[EAM (force field)] Co2CuAl2 in R3m: G_H = 34.99 GPa, polycrystalline Young's modulus (Hill) = 92.26 GPa, C11 = 135.3 GPa, C12 = 59.65 GPa, C13 = 53.07 GPa, C33 = 161.2 GPa
[PET-OMAD-S (machine-learned potential)] W2MoO9 in Cmmm: G_H = 108.0 GPa, polycrystalline Young's modulus (Hill) = 268.3 GPa
[MACE-MPA-0 (machine-learned potential)] ZrCoGe2Si2 in R3m: G_H = 56.78 GPa, polycrystalline Young's modulus (Hill) = 146.5 GPa, C11 = 159.3 GPa, C12 = 80.63 GPa, C13 = 85.31 GPa, C33 = 245.3 GPa
[PW91] MgGeN2 in R3m: G_H = 64.62 GPa, polycrystalline Young's modulus (Hill) = 164.6 GPa, C11 = 223.9 GPa, C12 = 85.22 GPa, C13 = 48.57 GPa, C33 = 276.9 GPa
[PET-OMat-S (machine-learned potential)] Sc5AlN6 in P31m: G_H = 72.42 GPa, polycrystalline Young's modulus (Hill) = 188.5 GPa, C11 = 236.3 GPa, C12 = 160.1 GPa, C13 = 95.91 GPa, C33 = 253.4 GPa
[MACE-MPA-0 (machine-learned potential)] BiP4TaO10 in Pc: G_H = 18.92 GPa, polycrystalline Young's modulus (Hill) = 49.56 GPa
[GGA-PBEsol] cubic perovskite BaSnO3: G_H = 96.80 GPa, polycrystalline Young's modulus (Hill) = 238.9 GPa, C11 = 280.3 GPa, C12 = 84.37 GPa, C44 = 96.04 GPa; vs experiment: shear modulus 99.9 GPa (polycrystal, 95% dense, ultrasonic pulse-echo), Young's modulus 244 GPa (powder, ultrasonic pulse-echo)
[GFN1-xTB (tight binding)] Ti4VC5 in R-3m: G_H = 132.2 GPa, polycrystalline Young's modulus (Hill) = 339.9 GPa, C11 = 449.9 GPa, C12 = 180.9 GPa, C13 = 175.2 GPa, C33 = 411.9 GPa
[PET-OMat-S (machine-learned potential)] diamond-cubic Ge in Fd-3m: G_H = 41.93 GPa, polycrystalline Young's modulus (Hill) = 100.5 GPa, C11 = 95.94 GPa, C12 = 35.32 GPa, C44 = 52.11 GPa, VRH Poisson's ratio = 0.198; vs experiment: shear modulus 55.3 GPa, Young's modulus 132 GPa, C11 128.9 GPa (cubic, single crystal), C12 48.23 GPa (single crystal, 298 K), C44 67.7 GPa (diamond, single crystal, 300 K), Poisson's ratio 0.27 (298 K)
[SevenNet-l3i5 (machine-learned potential)] W2ZrSi2 in I4/mmm: G_H = 52.13 GPa, polycrystalline Young's modulus (Hill) = 141.8 GPa, C11 = 193.5 GPa, C12 = 149.0 GPa, C13 = 131.7 GPa, C33 = 337.9 GPa
[GGA-PBEsol] wurtzite SiC: G_H = 182.8 GPa, polycrystalline Young's modulus (Hill) = 430.6 GPa, C11 = 501.0 GPa, C12 = 111.8 GPa, C13 = 58.95 GPa; vs experiment: SiC (6H, P63mc): Young's modulus 470 GPa (single crystal, 298 K, indentation on basal plane; platelets with minor 4H, indentation elastic recovery); SiC (alpha, P63mc): shear modulus 178 GPa (ceramic, 298 K, sintered, >98 wt% SiC, bulk density 3.14-3.18 g/cm3)
[MACE-MPA-0 (machine-learned potential)] TiTaCSi in P4/mmm: G_H = 98.88 GPa, polycrystalline Young's modulus (Hill) = 249.4 GPa, C11 = 270.8 GPa, C12 = 155.7 GPa, C13 = 58.05 GPa, C33 = 493.2 GPa
[EAM (force field)] NiCo2AgAl2 in P-4m2 (remark: doubtful: it relaxed to a cell whose proportions differ from the given one's by over 8%): G_H = 17.28 GPa, polycrystalline Young's modulus (Hill) = 48.58 GPa, C11 = 91.77 GPa, C12 = 81.23 GPa, C13 = 80.48 GPa, C33 = 105.6 GPa
[PET-OMat-S (machine-learned potential)] RuNiCu3 in I4mm: G_H = 59.82 GPa, polycrystalline Young's modulus (Hill) = 161.5 GPa, C11 = 263.5 GPa, C12 = 136.6 GPa, C13 = 154.1 GPa, C33 = 209.0 GPa
[PET-OMAD-S (machine-learned potential)] HfVN2 in P-6m2: G_H = 142.3 GPa, polycrystalline Young's modulus (Hill) = 364.1 GPa, C11 = 489.6 GPa, C12 = 171.2 GPa, C13 = 157.1 GPa, C33 = 524.4 GPa
[PBE+D3(BJ)] monoclinic InSe in C2/m: G_H = 18.67 GPa, polycrystalline Young's modulus (Hill) = 47.22 GPa, VRH Poisson's ratio = 0.264
[PET-OMat-S (machine-learned potential)] Cd2PCl in P3m1: G_H = 10.06 GPa, polycrystalline Young's modulus (Hill) = 26.57 GPa, C11 = 63.59 GPa, C12 = 36.19 GPa, C13 = 9.00 GPa, C33 = 24.72 GPa
[WC] C in Fd-3m: G_H = 511.3 GPa, polycrystalline Young's modulus (Hill) = 1100 GPa, C11 = 1028 GPa, C12 = 134.4 GPa, C44 = 559.5 GPa; vs experiment: shear modulus 535.7 GPa (diamond), Young's modulus 1143 GPa (diamond, polycrystal, 300 K, CVD diamond), C11 1076 GPa (diamond, single crystal, 298 K, adiabatic), C12 125 GPa (cubic, single crystal), C44 576 GPa (diamond, single crystal, 298 K, adiabatic)
[MACE-MPA-0 (machine-learned potential)] V3Co2NiSi3 in P3m1: G_H = 52.25 GPa, polycrystalline Young's modulus (Hill) = 139.4 GPa, C11 = 201.4 GPa, C12 = 105.8 GPa, C13 = 105.1 GPa, C33 = 224.1 GPa
[PET-OMat-S (machine-learned potential)] Ag3Cu3Bi2 in Pmm2: G_H = 21.69 GPa, polycrystalline Young's modulus (Hill) = 59.28 GPa
[SevenNet-l3i5 (machine-learned potential)] PtCuAl3 in P-3m1: G_H = 32.46 GPa, polycrystalline Young's modulus (Hill) = 89.62 GPa, C11 = 163.2 GPa, C12 = 102.0 GPa, C13 = 91.95 GPa, C33 = 236.0 GPa
[PBE+D3] 2H-ZnS: G_H = 34.33 GPa, polycrystalline Young's modulus (Hill) = 90.00 GPa, C11 = 127.9 GPa, C12 = 60.77 GPa, C13 = 46.09 GPa; vs experiment: shear modulus 33.3 GPa (single crystal), Young's modulus 87.3 GPa (single crystal), C11 122 GPa (single crystal, ultrasonic), C12 59 GPa (single crystal, ultrasonic), C13 50.9 GPa
[DFT-LDA] cubic PbTiO3 in Pm-3m: G_H = 105.1 GPa, polycrystalline Young's modulus (Hill) = 269.2 GPa, C11 = 347.1 GPa, C12 = 133.7 GPa, C44 = 104.0 GPa; vs experiment: C11 234 GPa (cubic paraelectric, 783 K), C44 62 GPa (cubic paraelectric, 783 K); PbTiO3 (P4mm): Young's modulus 81 GPa (298 K)
[GGA-PBE] rocksalt ScN: G_H = 156.2 GPa, polycrystalline Young's modulus (Hill) = 371.6 GPa, C11 = 387.4 GPa, C12 = 105.0 GPa, C44 = 167.2 GPa, VRH Poisson's ratio = 0.189
[PET-OMat-S (machine-learned potential)] HgMnSSe in R3m: G_H = 7.55 GPa, polycrystalline Young's modulus (Hill) = 19.76 GPa, C11 = 61.75 GPa, C12 = 14.86 GPa, C13 = 6.57 GPa, C33 = 14.22 GPa
[MACE-MPA-0 (machine-learned potential)] Hf5C4N in R-3m: G_H = 196.5 GPa, polycrystalline Young's modulus (Hill) = 477.4 GPa, C11 = 550.5 GPa, C12 = 153.2 GPa, C13 = 147.9 GPa, C33 = 514.6 GPa
[PET-OMat-S (machine-learned potential)] Hf7V in P-6m2: G_H = 47.53 GPa, polycrystalline Young's modulus (Hill) = 124.0 GPa, C11 = 160.2 GPa, C12 = 72.27 GPa, C13 = 73.09 GPa, C33 = 202.8 GPa
[EAM (force field)] Fe2PtNi in I4/mmm: G_H = 45.19 GPa, polycrystalline Young's modulus (Hill) = 124.7 GPa, C11 = 187.0 GPa, C12 = 164.1 GPa, C13 = 162.4 GPa, C33 = 213.8 GPa
[PET-OMAD-S (machine-learned potential)] Y2Sc4InN7 in Cm: G_H = 122.5 GPa, polycrystalline Young's modulus (Hill) = 300.4 GPa, VRH Poisson's ratio = 0.226, polycrystalline longitudinal sound velocity = 7.914 km s⁻¹, polycrystalline shear wave velocity = 4.710 km s⁻¹, Debye temperature from elastic constants = 673.5 K
[SevenNet-l3i5 (machine-learned potential)] NiSnO3 in R3c: G_H = 67.91 GPa, polycrystalline Young's modulus (Hill) = 178.6 GPa, VRH Poisson's ratio = 0.315, polycrystalline longitudinal sound velocity = 6.191 km s⁻¹, polycrystalline shear wave velocity = 3.217 km s⁻¹, Debye temperature from elastic constants = 476.1 K
[PET-OMat-S (machine-learned potential)] IrNiSi2 in Pmn21: G_H = 83.09 GPa, polycrystalline Young's modulus (Hill) = 216.9 GPa, VRH Poisson's ratio = 0.305, polycrystalline longitudinal sound velocity = 5.611 km s⁻¹, polycrystalline shear wave velocity = 2.971 km s⁻¹, Debye temperature from elastic constants = 414.8 K
[PET-MAD-S 1.6 (machine-learned potential)] TaTiCN in P4/mmm: G_H = 165.3 GPa, polycrystalline Young's modulus (Hill) = 412.9 GPa, C11 = 468.2 GPa, C12 = 253.1 GPa, C13 = 95.50 GPa, C33 = 637.9 GPa